crystal	space group	functional	remark	formation energy per atom [eV/atom]	measured
KBO2	R-3c	revPBE+D3	-	-2.28	formation enthalpy -2.543 eV/atom (298.15 K)
α-AlO(OH)	-	r²SCAN	-	-2.51	formation enthalpy -1000 kJ/mol, or -2.59 eV/atom (evaluated fit to measured solubilities and phase equilibria)
Na<sub>2</sub>In<sub>2</sub>GeSe<sub>6</sub>	Cc	B3LYP	-	-0.85	-
Rh<sub>2</sub>TiSn	I4/mmm	GGA-PBE	-	-0.72	-
NaClO<sub>3</sub>	P2<sub>1</sub>3	vdW-DF2	-	-0.71	formation enthalpy -365.8 kJ/mol (cubic)
Cu<sub>3</sub>N	Pm-3m	HSE06+D3	-	0.33	formation enthalpy 17.8 kcal/mol, or 0.193 eV/atom (298 K)
huntite-type YAl<sub>3</sub>(BO<sub>3</sub>)<sub>4</sub>	-	vdW-DF-cx	-	-2.95	-
perovskite EuTiO<sub>3</sub>	Pm-3m	PBE+D3	-	-3.22	-
Cs<sub>2</sub>HfF<sub>6</sub>	P-3m1	r2SCAN-L	-	-3.58	-
Ba<sub>4</sub>Ru<sub>3</sub>O<sub>10</sub>	Cmce	HSEsol	-	-2.08	-
Pb<sub>2</sub>V<sub>2</sub>O<sub>5</sub>(SeO<sub>3</sub>)<sub>2</sub>	P-1	r2SCAN+D3	-	-1.71	-
CrF<sub>2</sub>	P2<sub>1</sub>/c	PBE+D3	D3 may have made this false	-2.21	formation enthalpy -181 kcal/mol, or -2.616 eV/atom (single crystal, 298 K)